Ga₇N₆As (R3m) by DFT (PBE) → density 5.844 g/cc, mean nearest-neighbor separation 2.006 Å, unit cell dimension a 3.285 Å, lattice parameter c 59.03 Å, mean distance between the nitrogen site and the 4 closest atoms 1.993 Å
In (P6/mmm) by DFT (PBE) → density 6.769 g/cc, lattice parameter c 3.163 Å; vs measured: In (A6, I4/mmm): density = 7.31 g/cm³ (298 K)
LiBaBiTeO₆ (F4̄3m) by DFT (PBE) → density 7.326 g/cc, mean nearest-neighbor separation 2.138 Å, unit cell dimension a 8.057 Å, mean distance between the bismuth site and the 12 closest atoms 2.849 Å
Mg14CdSb (P-6m2) by r2SCAN meta-GGA → density 2.685 g/cc, mean nearest-neighbor separation 3.125 Å, mean distance between the cadmium site and the 12 closest atoms 3.147 Å
Sc3B5N8 (P3m1) by PBE+D3(BJ) → density 2.996 g/cc, mean nearest-neighbor separation 1.718 Å, unit cell dimension a 2.666 Å, lattice parameter c 27.11 Å, mean distance between the Sc site and its first-shell neighbors 2.056 Å
omega-phase Zr by DFT (PBE) → density 6.551 g/cc, mean nearest-neighbor separation 2.991 Å, unit cell dimension a 5.043 Å, lattice parameter c 3.149 Å, mean distance between the Zr site and its first-shell neighbors 3.217 Å; vs measured: density = 6.59 g/cm³ (ω), a = 5.036, c = 3.109 Å (ω, 298 K, metastable, recovered from high pressure)
BaPbRu₂O₆ (P4/mmm) by DFT (PBE) → density 8.215 g/cc, mean nearest-neighbor separation 2.169 Å, unit cell dimension a 4.020 Å, lattice parameter c 8.039 Å, mean distance between the lead site and the 12 closest atoms 2.815 Å
SiGe₂ (Pnnm) by DFT (PBE) → density 5.136 g/cc, mean nearest-neighbor separation 2.544 Å, unit cell dimension a 5.830 Å, unit-cell edge length b 6.524 Å, lattice parameter c 2.947 Å, mean distance between the silicon site and the 6 closest atoms 2.607 Å
Na₂Mn₂AsBi (P4mm) by DFT (PBEsol) → density 5.498 g/cc, mean nearest-neighbor separation 2.771 Å, unit cell dimension a 4.246 Å, lattice parameter c 7.368 Å, mean distance between the bismuth site and the 4 closest atoms 2.771 Å
TbAg2Ga (Fm-3m), -2.4% uniaxial strain along [001] by DFT (PBEsol) → density 9.662 g/cc, mean nearest-neighbor separation 2.917 Å, shortest Ga–neighbor distance in the first coordination shell 2.917 Å, maximum distance from Ga to its first-shell neighbors 2.917 Å, mean lateral strain ε_lat 1.112 %
TiSiC2 (P3m1) by DFT (PBEsol) → density 3.586 g/cc, mean nearest-neighbor separation 1.929 Å, unit cell dimension a 3.191 Å, lattice parameter c 10.50 Å, mean distance between the titanium site and the 4 closest atoms 2.001 Å
Li₂PtSb (F4̄3m) by DFT (PBEsol) (remark: doubtful) → density 8.883 g/cc
Mg₃ZnS₄ (P4/mmm), pressure: 6 GPa by DFT (PBEsol) → density 3.474 g/cc, mean nearest-neighbor separation 2.494 Å, smallest separation between any zinc atom and another atom 2.477 Å
PtCu (P6̄m2) by DFT (PBEsol) → density 15.97 g/cc, mean nearest-neighbor separation 2.647 Å, unit cell dimension a 2.692 Å, lattice parameter c 4.286 Å, mean distance between the platinum site and the 12 closest atoms 2.670 Å; vs measured: PtCu (hongshiite, R-3m): density = 15.63 g/cm³
La₂Zn₁₇ (R3̄m) by DFT (PBE) → density 7.170 g/cc, mean nearest-neighbor separation 2.672 Å, unit cell dimension a 9.140 Å, lattice parameter c 13.34 Å, mean distance between the lanthanum site and the 19 closest atoms 3.354 Å; vs measured: a = 9.132, c = 13.334 Å (diffraction)
Pd₂IrPtGe₄ (Pm) by DFT (PBEsol) → density 11.74 g/cc, mean nearest-neighbor separation 2.465 Å, unit cell dimension a 5.656 Å, unit-cell edge length b 3.620 Å, lattice parameter c 6.153 Å, conventional unit-cell parameter β 90.15 °
Mo (Fm3̄m) by DFT (PBE) → density 9.924 g/cc, mean nearest-neighbor separation 2.832 Å, unit cell dimension a 4.005 Å, mean distance between the molybdenum site and the 12 closest atoms 2.832 Å; vs measured: Mo (Im-3m): density = 10.22 g/cm³ (at STP)
fcc Fe (Fm-3m) by DFT (PBE) (remark: not the ground state; doubtful) → density 8.786 g/cc; vs measured: density = 7.65 g/cm³ (γ, fcc, high-temperature phase)
NaBiSe₂ (R3̄m) by DFT (PBE) → density 5.860 g/cc, mean nearest-neighbor separation 3.000 Å, unit cell dimension a 4.232 Å, lattice parameter c 21.37 Å, mean distance between the bismuth site and the 6 closest atoms 2.977 Å; vs measured: NaBiSe2 (NaCl type, disordered cations, Fm-3m): density = 6.4 g/cm³ (powder, pycnometer)
KAu₂Br₃ (Cmcm) by DFT (PBE) → density 4.484 g/cc, mean nearest-neighbor separation 2.671 Å, unit cell dimension a 11.30 Å, unit-cell edge length b 14.25 Å, lattice parameter c 6.186 Å, mean distance between the potassium site and the 8 closest atoms 3.634 Å
CuMnSb (I4̄m2) by DFT (PBE) → density 7.059 g/cc, mean nearest-neighbor separation 2.638 Å, unit cell dimension a 4.317 Å, lattice parameter c 6.064 Å, mean distance between the copper site and the 8 closest atoms 2.638 Å
FeMnCoNi (Pmmm) by DFT (PBE) → density 7.985 g/cc, mean nearest-neighbor separation 2.478 Å, unit cell dimension a 2.920 Å, unit-cell edge length b 4.003 Å, lattice parameter c 4.063 Å, mean distance between the cobalt site and the 12 closest atoms 2.610 Å
K₆NI₃ (Fm3̄m) by DFT (PBEsol) → density 2.461 g/cc, mean nearest-neighbor separation 3.016 Å, unit cell dimension a 11.93 Å, mean distance between the K site and its first-shell neighbors 2.620 Å
KNaFeF₄ (Amm2) by DFT (PBEsol) → density 3.119 g/cc, mean nearest-neighbor separation 2.118 Å, unit cell dimension a 5.843 Å, unit-cell edge length b 5.843 Å, lattice parameter c 12.10 Å, mean distance between the iron site and the 6 closest atoms 2.036 Å